According to HSE06, GeSi2S6 (space group C2/c) has a formation energy per atom of -0.55 eV atom⁻¹. At the r2SCAN level, TaWC (space group P3m1) shows a formation energy per atom of -0.36 eV atom⁻¹. According to r2SCAN+rVV10, tetraindium tritelluride (space group Pnnm) has a formation energy per atom of -0.38 eV atom⁻¹. In the lab, it shows a formation enthalpy of -235.5 kJ/mol, or -0.3487 eV/atom (powder, 298.15 K, bomb calorimetry of the reaction with Te to InTe). According to r2SCAN+rVV10, Ca4Bi3 (space group I-43d) has a formation energy per atom of -1.04 eV atom⁻¹. At the rev-vdW-DF2 level, MgAl2SiN4 (space group Pmn2_1) shows a formation energy per atom of -1.43 eV atom⁻¹. At the r2SCAN+rVV10 level, MnFeAl (space group P4/nmm) shows a formation energy per atom of -0.19 eV atom⁻¹. At the r2SCAN+rVV10 level, ZrTa2N (space group P4/nmm) shows a formation energy per atom of -0.98 eV atom⁻¹. At the r2SCAN level, SrMg3GeN4 (space group Cm) shows a formation energy per atom of -0.83 eV atom⁻¹. At the r2SCAN+rVV10 level, GaGeI (space group Cmcm) shows a formation energy per atom of -0.28 eV atom⁻¹. According to r2SCAN, Li4Ca2MgGe2N6 (space group C2/m) has a formation energy per atom of -0.79 eV atom⁻¹. According to r2SCAN, Ba2Ca(BO3)2 (space group C2/m) has a formation energy per atom of -3.10 eV atom⁻¹. According to r2SCAN+rVV10, Na2Ge2S5 (space group Cmcm) has a formation energy per atom of -0.81 eV atom⁻¹. According to optB86b-vdW, Ta3Te2 (space group I4/mmm) has a formation energy per atom of -0.23 eV atom⁻¹. At the r2SCAN level, Fe13Zn3 (space group Amm2) shows a formation energy per atom of 0.02 eV atom⁻¹. At the r2SCAN level, Ta6W5Ir (space group C2/m) shows a formation energy per atom of -0.24 eV atom⁻¹. According to r2SCAN, calcium scandium oxide (space group Pmmn) has a formation energy per atom of -3.62 eV atom⁻¹. According to r2SCAN, Zr3AlC (space group P4/mbm) has a formation energy per atom of -0.62 eV atom⁻¹. According to r2SCAN, LaHfPd6 (space group P4/mmm) has a formation energy per atom of -0.85 eV atom⁻¹. According to r2SCAN+rVV10, β-HfMo2O8 (space group C2/c) has a formation energy per atom of -2.60 eV atom⁻¹. At the r2SCAN level, ZrRhIn5 (space group P4/mmm) shows a formation energy per atom of -0.39 eV atom⁻¹. At the r2SCAN level, Sc2CoP (space group Amm2) shows a formation energy per atom of -0.96 eV atom⁻¹. According to HSE06+D3, KSbS2 (space group C2/c) has a formation energy per atom of -0.84 eV atom⁻¹. According to r2SCAN, Y4In2O (space group P2_1/m) has a formation energy per atom of -1.30 eV atom⁻¹. According to r2SCAN, BaCrN2 (space group Cmce) has a formation energy per atom of -0.97 eV atom⁻¹. At the HSE06 level, wurtzite AlN (space group P63mc) shows a formation energy per atom of -1.51 eV atom⁻¹. When it is measured, the formation enthalpy is -318 kJ/mol (hexagonal, 298 K). At the r2SCAN level, Th5CSb3 (space group P6_3/mcm) shows a formation energy per atom of -0.91 eV atom⁻¹. According to PBEsol, Ti6SnSb (space group Pm-3) has a formation energy per atom of -0.38 eV atom⁻¹. According to r2SCAN+U+rVV10, Ca2V3O8 (space group C2/m) has a formation energy per atom of -2.84 eV atom⁻¹. At the PBEsol level, V3Zn (space group Pm-3n) shows a formation energy per atom of 0.02 eV atom⁻¹. According to r2SCAN, Fe4CoAl5 (space group P4/mmm) has a formation energy per atom of -0.29 eV atom⁻¹. According to r2SCAN, MgRhSn2 (space group P42/mnm) has a formation energy per atom of -0.31 eV atom⁻¹. At the r2SCAN level, trimanganese silicide (space group Pm-3n) shows a formation energy per atom of -0.17 eV atom⁻¹. In experiments on Mn3Si (Fm-3m), the formation enthalpy is -114 kJ/mol (298 K).